Formula & Space group & Case & Method & Remark & Result & experimental value \\
\hline
AlB2-type YB2 & - & under uniaxial strain of +2% in the [11-20] direction, other dimensions fixed & PBEsol & - & near-Fermi-level density of states (DOS, window half-width ≈ 0.2 eV) 0.326 states/eV per atom; average electron speed at the Fermi level 6.013 10⁵ m/s; isotropically averaged Drude plasma energy 5.173 eV; product of resistivity and electron mean free path, averaged over directions 11.62 10⁻¹⁶ Ω m²; strain energy 5.436 meV/atom; uniaxial normal stress (compression negative) 7.199 GPa & - \\
ordered Sn0.25Si0.75 & P3m1 & with the lattice vectors of GeSi3 & r2SCAN & - & near-Fermi-level density of states (DOS, window half-width ≈ 0.2 eV) 0.104 states/eV per atom & - \\
AuAgI2 & I4/mcm & - & r2SCAN & - & near-Fermi-level density of states (DOS, window half-width ≈ 0.2 eV) 0.488 states/eV per atom & - \\
rock-salt ZrN & Fm-3m & +1.5% uniaxial strain along [110] & PBEsol & - & near-Fermi-level density of states (DOS, window half-width ≈ 0.2 eV) 0.328 states/eV per atom; average electron speed at the Fermi level 10.21 10⁵ m/s; isotropically averaged Drude plasma energy 8.806 eV; product of resistivity and electron mean free path, averaged over directions 6.669 10⁻¹⁶ Ω m²; strain energy 2.543 meV/atom; uniaxial normal stress (compression negative) 4.849 GPa & ZrN (Fm-3m): plasma energy 8.07 eV (at room temperature, by spectroscopic ellipsometry, on an epitaxial film) \\
L10 AuCu & P4/mmm & +1.5% biaxial strain in the (001) plane, other dimensions held & r2SCAN & - & near-Fermi-level density of states (DOS, window half-width ≈ 0.2 eV) 0.293 states/eV per atom; average electron speed at the Fermi level 11.94 10⁵ m/s; isotropically averaged Drude plasma energy 8.820 eV; basal-plane Drude plasma energy ħω_p 8.980 eV; free-carrier plasma energy in the c direction 8.491 eV; product of resistivity and electron mean free path, averaged over directions 7.907 10⁻¹⁶ Ω m² & - \\
ScPt2Sn & Fm-3m & - & vdW-DF-C09 & - & near-Fermi-level density of states (DOS, window half-width ≈ 0.2 eV) 0.509 states/eV per atom; average electron speed at the Fermi level 6.490 10⁵ m/s & - \\
CaCu5 & P6/mmm & on the lattice of CaPd5 & PW91 & - & near-Fermi-level density of states (DOS, window half-width ≈ 0.2 eV) 0.418 states/eV per atom & - \\
D022 Al3V & - & - & PBE & doubtful & near-Fermi-level density of states (DOS, window half-width ≈ 0.2 eV) 0.209 states/eV per atom & - \\
L11 CuPt & - & - & LDA & - & near-Fermi-level density of states (DOS, window half-width ≈ 0.2 eV) 0.408 states/eV per atom; average electron speed at the Fermi level 7.632 10⁵ m/s & - \\
CuRhMo2 & P4mm & - & PBE & - & near-Fermi-level density of states (DOS, window half-width ≈ 0.2 eV) 1.221 states/eV per atom; average electron speed at the Fermi level 2.273 10⁵ m/s & - \\
Heusler InCu2Lu & - & with the lattice vectors of ZrCu2In & PBEsol & - & near-Fermi-level density of states (DOS, window half-width ≈ 0.2 eV) 0.315 states/eV per atom; average electron speed at the Fermi level 7.192 10⁵ m/s & - \\
anti-CdI2-type Ag2F & - & - & LDA & - & near-Fermi-level density of states (DOS, window half-width ≈ 0.2 eV) 0.121 states/eV per atom & - \\
AlTi2C MAX phase & P63/mmc & - & PW91 & - & near-Fermi-level density of states (DOS, window half-width ≈ 0.2 eV) 0.346 states/eV per atom & - \\
Au2Cs & P6/mmm & - & PBE+D3 & - & near-Fermi-level density of states (DOS, window half-width ≈ 0.2 eV) 0.214 states/eV per atom & - \\
AlCu2Ru & Fm-3m & - & r²SCAN+rVV10 & - & near-Fermi-level density of states (DOS, window half-width ≈ 0.2 eV) 0.603 states/eV per atom; average electron speed at the Fermi level 3.751 10⁵ m/s & - \\
AuTi & P4/nmm & with the lattice vectors of TiCu & revPBE & - & near-Fermi-level density of states (DOS, window half-width ≈ 0.2 eV) 0.420 states/eV per atom; average electron speed at the Fermi level 5.113 10⁵ m/s & - \\
PdTe2 & P-3m1 & +2.4% biaxial strain in the (0001) plane & PBE & - & near-Fermi-level density of states (DOS, window half-width ≈ 0.2 eV) 0.506 states/eV per atom; average electron speed at the Fermi level 6.079 10⁵ m/s; strain energy 9.745 meV/atom; average of the two in-plane principal stresses (tension taken as positive) 2.444 GPa & - \\
tetragonal HfH2 & - & biaxial ε∥ = -0.8%, (001) plane & r2SCAN & - & near-Fermi-level density of states (DOS, window half-width ≈ 0.2 eV) 0.181 states/eV per atom; average electron speed at the Fermi level 4.773 10⁵ m/s; isotropically averaged Drude plasma energy 4.026 eV; basal-plane Drude plasma energy ħω_p 4.004 eV; free-carrier plasma energy in the c direction 4.071 eV; product of resistivity and electron mean free path, averaged over directions 18.66 10⁻¹⁶ Ω m² & - \\
InCuPt2 & P4/mmm & - & r2SCAN & - & near-Fermi-level density of states (DOS, window half-width ≈ 0.2 eV) 0.259 states/eV per atom; average electron speed at the Fermi level 6.655 10⁵ m/s & - \\
MgPt & P-6m2 & on the lattice of LiPt & LDA & - & near-Fermi-level density of states (DOS, window half-width ≈ 0.2 eV) 0.446 states/eV per atom; average electron speed at the Fermi level 8.223 10⁵ m/s & - \\
SnAuLi2 & F-43m & - & PBEsol & - & near-Fermi-level density of states (DOS, window half-width ≈ 0.2 eV) 0.250 states/eV per atom; average electron speed at the Fermi level 10.62 10⁵ m/s; Hill-averaged shear modulus GH 28.60 GPa; Young's modulus E in the Hill approximation 74.97 GPa; elastic constant C11 80.45 GPa; elastic constant C12 58.67 GPa & - \\
Nb & - & pressure: 15 GPa & RPBE & - & near-Fermi-level density of states (DOS, window half-width ≈ 0.2 eV) 1.352 states/eV per atom; average electron speed at the Fermi level 6.173 10⁵ m/s & - \\
GaLi & Fd-3m & - & PBEsol & doubtful & near-Fermi-level density of states (DOS, window half-width ≈ 0.2 eV) 0.128 states/eV per atom; isotropically averaged Drude plasma energy 2.909 eV & - \\
Pd2ZrSi2 & I4/mmm & on the lattice of Fe2ZrSi2 & PBEsol & - & near-Fermi-level density of states (DOS, window half-width ≈ 0.2 eV) 0.421 states/eV per atom & - \\
GaTi2 & P63/mmc & biaxial ε∥ = -4.5%, (0001) plane & vdW-DF-C09 & - & near-Fermi-level density of states (DOS, window half-width ≈ 0.2 eV) 0.930 states/eV per atom; strain energy 64.62 meV/atom; average of the two in-plane principal stresses (tension taken as positive) -16.62 GPa & - \\
Mo2WRu & Fm-3m & with the lattice vectors of TaWMo2 & PBE & - & near-Fermi-level density of states (DOS, window half-width ≈ 0.2 eV) 1.412 states/eV per atom; average electron speed at the Fermi level 3.528 10⁵ m/s & - \\
L12 In3Sc & - & with the lattice vectors of YIn3 & PBE & - & near-Fermi-level density of states (DOS, window half-width ≈ 0.2 eV) 0.511 states/eV per atom; average electron speed at the Fermi level 6.466 10⁵ m/s & - \\
VTa2N3 & P-62m & - & PBEsol & - & near-Fermi-level density of states (DOS, window half-width ≈ 0.2 eV) 0.203 states/eV per atom; Hill-averaged shear modulus GH 186.8 GPa; Young's modulus E in the Hill approximation 470.8 GPa; elastic constant C11 547.1 GPa; elastic constant C12 233.6 GPa; elastic constant C13 173.1 GPa & - \\
B2 YZn & Pm-3m & - & r2SCAN & - & near-Fermi-level density of states (DOS, window half-width ≈ 0.2 eV) 0.901 states/eV per atom; average electron speed at the Fermi level 3.792 10⁵ m/s; isotropically averaged Drude plasma energy 4.561 eV; product of resistivity and electron mean free path, averaged over directions 10.76 10⁻¹⁶ Ω m² & - \\
LaCo2B2 & I4/mmm & +1% uniaxial strain along [001] & r2SCAN & - & near-Fermi-level density of states (DOS, window half-width ≈ 0.2 eV) 0.410 states/eV per atom; isotropically averaged Drude plasma energy 3.837 eV; basal-plane Drude plasma energy ħω_p 3.625 eV; free-carrier plasma energy in the c direction 4.230 eV; product of resistivity and electron mean free path, averaged over directions 14.50 10⁻¹⁶ Ω m²; (ρλ)_ab 16.00 10⁻¹⁶ Ω m² & - \\
ZnBa & Pm-3m & - & revPBE+D3(BJ) & - & near-Fermi-level density of states (DOS, window half-width ≈ 0.2 eV) 0.743 states/eV per atom; average electron speed at the Fermi level 6.207 10⁵ m/s & - \\
A15 SnZr3 & - & - & r2SCAN & - & near-Fermi-level density of states (DOS, window half-width ≈ 0.2 eV) 1.327 states/eV per atom & - \\